| formula | space group | system | functional | remark | result | expt. |
|---|---|---|---|---|---|---|
| rhombohedral ZnNiY2O6 | No. 148 | substitutional Cd on the Zn site, 1 in every 4 substituted | optPBE-vdW | - | calculated maximum gap around the Fermi energy 0.933 eV; calculated gap between the highest occupied and lowest unoccupied levels 0.933 eV | - |
| tetragonal AgLi2AsS4 (100) | No. 121 | d_slab = 13.9 Å | sX-LDA | - | calculated E_g 1.9 eV | - |
| Cr2SbTe6 | P-31m | - | PBEsol | not the ground state | net magnetic moment μ 0.5 μB/atom | - |
| orthorhombic NiZrSi2 (001) | No. 63 | d_slab = 7.6 Å | LDA | - | electron work function 4.6 eV | - |
| cubic SnZnCoRh | No. 216 | - | SevenNet-0 (machine-learned potential) | - | V/N 15 A^3/atom | - |
| L10 CoPt | P4/mmm | Cr substituting for Pt, 25% Cr | r2SCAN | - | a-axis length 2.693 Å; c lattice constant 3.686 Å; average distance from the dopant site to its 12 nearest neighbors 2.665 Å; relative change in volume per atom 0.248 % | - |
| cubic CaSrBa2 | No. 216 | neutral Ba-on-Sr antisite defect, 32 atoms per supercell | SG4 | - | average DOS within approximately ±0.4 eV of the Fermi level 1.414 states/eV per atom | - |
| tetragonal Ga3Zn4AgSr2 | No. 115 | neutral Ag-on-Ga antisite defect (5-fold site), vs. pure elements, 30 atoms/cell | r2SCAN | doubtful | formation energy 0.4 eV | - |
| CrPt6Ga | P4/mmm | Mn substituting for Ga, 1 in 4 | MACE-MPA-0 (machine-learned potential) | - | ΔE_sub 0.3 eV | - |
| tetragonal Co2RhNb | No. 123 | neutral Rh monovacancy, 32 atoms per supercell | HSE06 | - | average DOS within approximately ±0.4 eV of the Fermi level 0.357 states/eV per atom | - |
| tetragonal Al3Co4Hf | No. 123 | substitutional Zr on the Hf site, 1 in every 4 substituted | BEEF-vdW | - | average DOS within approximately ±0.4 eV of the Fermi level 0.521 states/eV per atom; spin polarization near the Fermi level 26.02 %; net spin magnetic moment per cell 4.598 μ_B; highest spin magnetic moment among all atomic sites 0.353 μ_B | - |
| Pt4Ni3Sn | I4/mmm | (100) surface, 3.9 Å film | HSE06 | doubtful: it includes the strain energy of another functional's geometry | E_surf 1.7 J/m2 | - |
| rhombohedral GeSi3C (11-20) | No. 166 | d_slab = 3.6 Å | HSE06 | doubtful | average DOS within approximately ±0.2 eV of the Fermi level 0.363 states/eV per atom | - |
| rhombohedral Al3Ga4P2As5 | No. 160 | substitutional Si on the Ga site (site 3 of 4), 1 in every 12 substituted | r2SCAN | - | ΔE_sub 1.8 eV | - |
| rhombohedral TaBiBa2O6 | - | substitutional Lu on the Ta site, 1 in every 4 substituted | r2SCAN | - | calculated maximum gap around the Fermi energy 2.071 eV; calculated gap between the highest occupied and lowest unoccupied levels 0.000 eV | TaBiBa2O6 (R-3): band gap = 3.2 eV (film, 40 nm, optical absorption) |
| Ag2AuVS4 | I-42m | (100) surface, 5.5 Å film | PBEsol+DMFT | - | calculated E_g 0.7 eV | - |
| orthorhombic Ca3SiO | No. 74 | - | r2SCAN | - | direction-averaged hole mass m_h (harmonic mean) 0.098 m₀ | - |
| MnPdS2 | R-3m | - | MACE-MPA-0 (machine-learned potential) | - | ΔE_f -0.5 eV per atom | - |
| cubic NiCo7 | No. 225 | - | MEAM (force field) | - | V/N 11 A^3/atom | - |
| orthorhombic Ta2TiZrSi8 | No. 38 | neutral Si-on-Ta antisite defect, vs. pure elements, 36 atoms/cell | r2SCAN | - | formation energy 3.2 eV | - |
| orthorhombic CrWB (001) | No. 62 | d_slab = 10.6 Å | r²SCAN+rVV10 | - | E_surf 4.1 J/m2 | - |
| cubic SnCa6O8 | No. 225 | substitutional Ga on the Sn site, 1 in every 4 substituted | PBEsol | - | calculated maximum gap around the Fermi energy 3.241 eV; calculated gap between the highest occupied and lowest unoccupied levels 0.000 eV | - |
| TiScGe4 | - | thin (010)-oriented layer, thickness ≈ 9 Å, indices referred to the ordered cell, Lu substituted for the outermost Sc | optB88-vdW | - | electron work function 4.1 eV | - |
| cubic Ni3MgB | No. 221 | neutral Ni-on-Mg antisite defect, vs. pure elements, 35 atoms/cell | r²SCAN+rVV10 | - | formation energy 1.8 eV | - |
| rhombohedral Fe5Cr3Mn3Si5 | No. 160 | - | MACE-MPA-0 (machine-learned potential) | - | aggregate shear-wave velocity V_S 3.726 km/s; Debye temperature from elastic constants 552.7 K | - |
| Mg5Y3 | Cmmm | neutral Mg vacancy (site 1 of 3), 32-atom cell | HSE06 | - | average DOS within approximately ±0.4 eV of the Fermi level 0.687 states/eV per atom | - |
| orthorhombic copper cadmium germanium selenide (110) | - | d_slab = 10.4 Å | LDA | doubtful: it includes the strain energy of another functional's geometry | E_surf 0.4 J/m2 | - |
| orthorhombic Nb8AsP7 | No. 38 | substitutional Bi on the P site (site 3 of 5), 1 in every 14 substituted | optPBE-vdW | - | average DOS within approximately ±0.4 eV of the Fermi level 0.329 states/eV per atom | - |
| orthorhombic Ca2CuO3 (dicalcium cuprate) | No. 71 | substitutional Li on the Cu site, 1 in every 5 substituted | HSE06 | - | average DOS within approximately ±0.4 eV of the Fermi level 0.096 states/eV per atom | - |
| monoclinic Zr5C4N | No. 12 | - | r²SCAN+SOC | - | average DOS within approximately ±0.4 eV of the Fermi level 0.161 states/eV per atom | - |
| tetragonal Co3Mn (100) | No. 139 | d_slab = 3.5 Å | HSEsol | - | electron work function 4.0 eV | - |
| Ti2WCu4Al | P21/m | (010) surface, 8.3 Å film | r2SCAN | - | electron work function 3.9 eV | - |